Calculated properties

Compound; Symmetry; System; Theory; Remark; Result; experimental value
HfTaW2Si4C8; Cm; -; DFT (PBEsol); -; "mean distance from Hf to its 4 nearest neighbours 2.120 Å; mean distance from Ta to its 4 nearest neighbours 2.056 Å"; -
Si₇C₂Ge₅; C2, No. 5; -; MACE-MPA-0+D3(BJ) (machine-learned potential); -; "shear modulus (Hill average) 31.94 GPa; Young's modulus (Hill average) 86.34 GPa; Poisson's ratio (Hill average) 0.351; Vickers hardness (empirical estimate) 4.823 GPa"; -
SrCu (11-20); R-3m, No. 166; 6.4 Å film; HSE06 hybrid DFT; doubtful: it includes the strain energy of another functional's geometry; surface energy 0.59 J/m2; -
Zr₈N₂O (010); C2/m, No. 12; 11.5 Å film; DFT (PBEsol); -; work function 3.08 eV; -
Sc₃IrRhCu; C2/m, No. 12; -; r2SCAN meta-GGA; -; volume 16.8 Å³/atom; -
Y₅Sn₃; I4/mcm, No. 140; -; r2SCAN meta-GGA; -; volume 28.2 Å³/atom; Y5Sn3 (P63/mcm): volume = 28.03 Å³/atom (diffraction)
Mn₃Co₂IrSi₆; C2/m, No. 12; -; MACE-MPA-0 (machine-learned potential); -; "shear modulus (Hill average) 81.78 GPa; Young's modulus (Hill average) 221.0 GPa; highest zone-centre vibration of the computed cell 351.8 cm⁻¹; energy of mixing from MnCoSi2 and MnIrSi2 in the P4/mmm structure 3.801 meV/atom; Poisson's ratio (Hill average) 0.351; longitudinal speed of sound in a polycrystal 6.603 km/s"; -
La₃NiSn (10-10); P6₃/mmc, No. 194; 12.8 Å film; HISS; -; density of states within about 0.2 eV of the Fermi level 0.779 states/eV per atom; -
La₄Pt; I4/m, No. 87; silver substitutional on platinum (AgPt), 1 in 5; optB88-vdW; doubtful: it includes the strain energy of another functional's geometry; substitution energy 1.69 eV; -
PtPd₅Ag₄; P4/mmm, No. 123; -; DFT (PBEsol); doubtful; density of states within about 0.2 eV of the Fermi level 0.810 states/eV per atom; -
manganous bromide; P6₃mc, No. 186; -; PBEsol+DMFT; -; "largest lasting moment of a d shell in the paramagnet 4.869 μB; largest instantaneous moment of a d shell 4.882 μB"; -
MnFe₃Co₂; Cmmm, No. 65; -; DFT (PBEsol); -; lowest optical phonon at the zone centre (negative if imaginary) 150.5 cm⁻¹; -